Q: What does optB88-vdW give for the (110) surface of Hf3ZrPd2 [P4mm] (9.3 Å film)?
A: The near-Fermi-level density of states (DOS, window half-width ≈ 0.2 eV) is 0.884 states/eV per atom.

Task: estimate the HISS result for orthorhombic BaMg4Pd [Pmma, orthorhombic].
Answer: near-Fermi-level density of states (DOS, window half-width ≈ 0.4 eV) 0.497 states/eV per atom

Task: estimate the PBEsol result for Ba6Sr8Ni [R-3].
Answer: C33 26.51 GPa, C44 5.69 GPa, Poisson's ratio (Voigt–Reuss–Hill average) 0.265, polycrystalline P-wave velocity 2.430 km/s, transverse sound velocity vt of the polycrystalline aggregate 1.373 km/s and θD from the mean sound velocity 122.2 K

Q: What does PBEsol give for IrRhCoCu [P3m1]?
A: The calculated band gap is 0.00 eV.

Task: estimate the PET-OMat-S (machine-learned potential) result for a (100)-oriented tetragonal ScNi2P2 surface [I4/mmm, tetragonal] (slab thickness = 3.7 Å).
Answer: surface formation energy 1.45 J m-2

Q: What does r2SCAN give for a neutral P-on-Se antisite in La3PSe2 [Immm] (30-atom cell, from the pure elements)?
A: The formation energy E_f is 0.72 eV.

Task: estimate the LDA result for a (001) film of LaCoGe2 (about 8 Å thick).
Answer: WF 4.16 eV

Task: estimate the BEEF-vdW result for a Ga-for-Al substitution in trigonal Ti6Al2N [P-3m1, trigonal] (sublattice concentration 1/6).
Answer: near-Fermi-level density of states (DOS, window half-width ≈ 0.4 eV) 1.018 states/eV per atom

Q: What does r2SCAN give for a (110)-oriented tetragonal Fe8Ga surface [I4/mmm, tetragonal] (slab thickness = 6.0 Å)?
A: The near-Fermi-level density of states (DOS, window half-width ≈ 0.2 eV) is 0.773 states/eV per atom, the spin polarization ratio near the Fermi energy is -60.53 % and the maximum atom-resolved spin moment is 3.002 μB.

Task: estimate the PBEsol result for a (100)-oriented orthorhombic In2GaTe2Se surface [Imm2, orthorhombic] (slab thickness = 8.4 Å).
Answer: surface formation energy 0.37 J m-2

Task: estimate the PBEsol result for a (100)-oriented orthorhombic Mg8Pd2Sn3 surface [Cmmm, orthorhombic] (slab thickness = 13.0 Å).
Answer: surface formation energy 0.63 J m-2

Task: estimate the HSE06 result for Cd3ZnSe4 [Amm2].
Answer: calculated widest band gap in the vicinity of the Fermi level 1.582 eV and calculated energy gap between occupied and unoccupied states 1.582 eV

Q: What does HSE06 give for a neutral Na vacancy in NaAgIn2Te4 [I-4] (32-atom cell)?
A: The calculated widest band gap in the vicinity of the Fermi level is 1.386 eV and the calculated energy gap between occupied and unoccupied states is 0.000 eV.

Task: estimate the r2SCAN result for a Hf-for-U substitution (site 1 of 3) in β-U3O8 (sublattice concentration 1/12).
Answer: energy of substitution 1.03 eV

Q: What does HISS give for tetragonal La3Ta2N6 [I4/mmm, tetragonal]?
A: The calculated band gap is 0.00 eV.

Q: What does r²SCAN+rVV10 give for monoclinic PdNi2Sn4 [C2/m, monoclinic]?
A: The near-Fermi-level density of states (DOS, window half-width ≈ 0.2 eV) is 0.362 states/eV per atom.

Task: estimate the r2SCAN result for a (010)-oriented orthorhombic Mg5VRh6 surface [Cmmm, orthorhombic] (slab thickness = 12.9 Å).
Answer: WF 3.96 eV

Task: estimate the MACE-MPA-0 (machine-learned potential) result for a (110)-oriented tetragonal Ta8Sn surface [I4/mmm, tetragonal] (slab thickness = 6.9 Å).
Answer: surface formation energy 2.68 J m-2

Q: What does PBEsol give for a neutral vacant Si site in monoclinic SrAlSiN3 [P21, monoclinic] (48-atom supercell, referenced to the pure elements)?
A: The formation energy E_f is 11.07 eV.

Task: estimate the r²SCAN+SOC result for hexagonal Hf5Ge3N [P63/mcm, hexagonal].
Answer: near-Fermi-level density of states (DOS, window half-width ≈ 0.4 eV) 0.370 states/eV per atom

Q: What does PBEsol give for tetragonal CuFeSb [P4/nmm, tetragonal] (remark: without LO-TO splitting)?
A: The highest optical phonon frequency at Γ is 253 cm⁻¹.

Q: What does HSE06 give for a neutral vacant F site in trigonal SrVZnF6 [P312, trigonal] (27-site supercell) (remark: doubtful: the k-mesh, or the interpolation on it, may be too coarse)?
A: The calculated energy gap between occupied and unoccupied states is 0.092 eV.

Q: What does HSE06 give for the (001) surface of LaAu4 [I4/mmm] (9.7 Å film) (remark: doubtful: it includes the strain energy of another functional's geometry)?
A: The surface formation energy is 0.80 J m-2.

Q: What does LDA give for a Cd-for-Ta substitution in fergusonite YTaO4 [C2/c, monoclinic] (sublattice concentration 1/4) (remark: doubtful: it includes the strain energy of another functional's geometry)?
A: The energy of substitution is 12.81 eV.

Task: estimate the PBEsol result for the (10-10) surface of Ti2Sn [P63/mmc] (4.1 Å film) (remark: doubtful).
Answer: near-Fermi-level density of states (DOS, window half-width ≈ 0.2 eV) 2.038 states/eV per atom

Task: estimate the PET-OMat-S (machine-learned potential) result for a vanadium-for-Zr substitution (next to 4 Hf, 4 Zn and 4 Zr) in tetragonal HfZr4Zn3 [P4/mmm, tetragonal] (sublattice concentration 1/16).
Answer: energy of substitution 0.99 eV

Q: What does HSE06 give for L21 NbCo2Al?
A: The near-Fermi-level density of states (DOS, window half-width ≈ 0.4 eV) is 0.254 states/eV per atom and the maximum atom-resolved spin moment is 1.410 μB.
As measured, it has an ordered moment of 0.67 μB (for Co).

Task: estimate the PBEsol result for orthorhombic WPt5 [Cmmm, orthorhombic] (remark: without LO-TO splitting).
Answer: highest optical phonon frequency at Γ 186 cm⁻¹

Task: estimate the r2SCAN result for a (110)-oriented tetragonal Ta3W4Cr surface [P4/mmm, tetragonal] (slab thickness = 6.7 Å).
Answer: WF 4.81 eV

Task: estimate the BLYP result for a (110)-oriented tetragonal SrCa2Zn3 surface [P4/mmm, tetragonal] (slab thickness = 10.4 Å).
Answer: surface formation energy 0.66 J m-2

Q: What does PBEsol give for a Ni-for-Pt substitution (site 2 of 2) in tetragonal FeRh5Pt4 [P4/mmm, tetragonal] (12.5% Ni substitution) (remark: not the ground state)?
A: The cell length a is 2.695 angstrom, the c-axis lattice parameter is 18.82 angstrom, the mean distance between the dopant and its 12 nearest neighbours is 2.664 angstrom and the ΔV_atom/V_atom is -1.492 %.

Task: estimate the PBEsol result for the (100) surface of Hf2Ni2Zn3 [C2/m] (12.3 Å film).
Answer: near-Fermi-level density of states (DOS, window half-width ≈ 0.2 eV) 0.680 states/eV per atom